With LDA, we obtain for beta-gallium(II) sulfide a V/N of 21 Å^3/atom. When it is measured, the volume is 21.57 Å³/atom (diffraction).

With HSE06@PBE, we obtain for SiO2 (space group Cc) (-4.5% uniaxial strain along [100], other dimensions held) a calculated bandgap energy of 7.5 eV. When unstrained SiO2 (quartz, P3121) is measured, the band gap is 9.0 eV (approximate).

With PBE, we obtain for cubic cobalt ferrite (space group Fd-3m, no. 227) (-3% biaxial strain in the (001) plane) a N(E) within ~0.4 eV of EF of 0.755 states/eV per atom, a spin polarisation in the vicinity of the Fermi level of -93.46 % and a maximum site-projected spin moment of 2.250 Bohr magnetons.

Calculations on paraelectric antimony sulfoiodide (+1.2% uniaxial strain along [010]) with r2SCAN+D3(BJ) yield a maximum first-shell bond length around sulfur of 2.701 Å and an average strain perpendicular to the loading direction of -0.386 %.

With PBEsol, we obtain for marcasite FeS2 (space group Pnnm) (-2% biaxial strain in the (001) plane) (remark: doubtful) a directional harmonic mean hole mass ⟨1/mh*⟩⁻¹ of 1.345 m₀.

With PBEsol, we obtain for rhombohedral CdCaC2O6 (space group R-3, no. 148) (+0.5% biaxial strain in the (10-10) plane) a strain energy per atom of 0.118 meV per atom and an average in-plane stress (tensile positive) of 0.578 GPa.

Calculations on hexagonal ScY (space group P-6m2, no. 187) (-2.4% biaxial strain in the (0001) plane) with PBEsol yield a lowest optical phonon frequency at Γ (imaginary shown as negative) of 106.0 1/cm.

With r2SCAN, we obtain for hexagonal AlGaIn2O6 (space group P-6m2, no. 187) (+1% biaxial strain in the (0001) plane) a V/N of 11 Å^3/atom.

With rev-vdW-DF2, we obtain for rhombohedral ordered Sn2.5Ge0.5C2 (space group R3m, no. 160) (+1.5% biaxial strain in the (0001) plane) a V/N of 19 Å^3/atom.

With PBEsol, we obtain for trigonal PtTiRb4Br12 (space group P-3m1, no. 164) (+1.6% biaxial strain in the (0001) plane) an electron effective mass m* of 0.83 m₀.

With r2SCAN, we obtain for TiSiO4 (space group C2/m) (+1.5% uniaxial strain along [010]) a directional harmonic mean hole mass ⟨1/mh*⟩⁻¹ of 1.925 m₀, a strain energy per atom of 2.064 meV per atom and a tension-positive uniaxial stress of 4.715 GPa.

Calculations on La4YLuO9 (space group Cm) (-0.5% biaxial strain in the (100) plane) with MACE-MPA-0 (machine-learned potential) yield a V/N of 16 Å^3/atom.

With SevenNet-0 (machine-learned potential), we obtain for Sc3InN4 (space group C2/m) (C2/m order with 46% unlike pairs) a V/N of 12 Å^3/atom.

With r2SCAN, we obtain for rhombohedral Bi5Sb3 (space group R3m, no. 160) (-0.8% uniaxial strain along [11-20]) a V/N of 35 Å^3/atom.

With PBE, we obtain for tetragonal Al2NiTi (space group I4/mmm, no. 139) (+4.5% uniaxial strain along [001]) a V/N of 14 Å^3/atom.

Calculations on monoclinic Al2GaScN4 (space group Pm, no. 6) (+1.5% uniaxial strain along [010]) with PBEsol yield a strain energy per atom of 1.894 meV per atom and a tension-positive uniaxial stress of 3.550 GPa.

With PBEsol, we obtain for trigonal PdCo3 (space group P-3m1, no. 164) (-3% uniaxial strain along [0001]) a calculated bandgap energy of 0.0 eV.

With PBE, we obtain for GeSiO4 (space group C2221) a crystal density of 2.847 g/cm³, a mean NN distance of 1.675 Å, a lattice parameter a of 10.13 Å, a unit-cell parameter b of 10.14 Å, a lattice parameter c of 7.481 Å and a mean Ge-site bond distance (CN = 4) of 1.761 Å.

Calculations on rhombohedral GeSb2S2Te2 (space group R3m, no. 160) (at 6 GPa) with LDA yield a calculated bandgap energy of 0.0 eV.

Calculations on rutile NiF2 (space group P42/mnm) (-0.8% biaxial strain in the (001) plane) with PET-OMat-S (machine-learned potential) yield a V/N of 11 Å^3/atom. Experiment gives unstrained NiF2 (P42/mnm) a volume of 11.11 Å³/atom (diffraction).

Calculations on trigonal WNbTaC3 (space group P3m1, no. 156) (-2.25% uniaxial strain along [0001]) with WC yield a N(E) within ~0.2 eV of EF of 0.385 states/eV per atom.

Calculations on monoclinic ordered CoGe1.75Si0.25 (space group C2, no. 5) with PET-OMat-S (machine-learned potential) yield a V/N of 14 Å^3/atom.

With PBEsol, we obtain for rh-indium oxide a crystal density of 7.209 g/cm³, a mean NN distance of 2.133 Å, a lattice parameter a of 5.518 Å, a lattice parameter c of 14.55 Å and a shortest interatomic distance involving In of 2.133 Å. When In2O3 (R-3c) is measured, the density is 7.31 g/cm³ (rhombohedral) and a = 5.487, c = 14.51 Å (α, corundum).

Calculations on orthorhombic TiGeO4 (space group Cmmm, no. 65) (+1% biaxial strain in the (010) plane) with PBEsol yield a calculated lowest direct bandgap of 1.161 eV.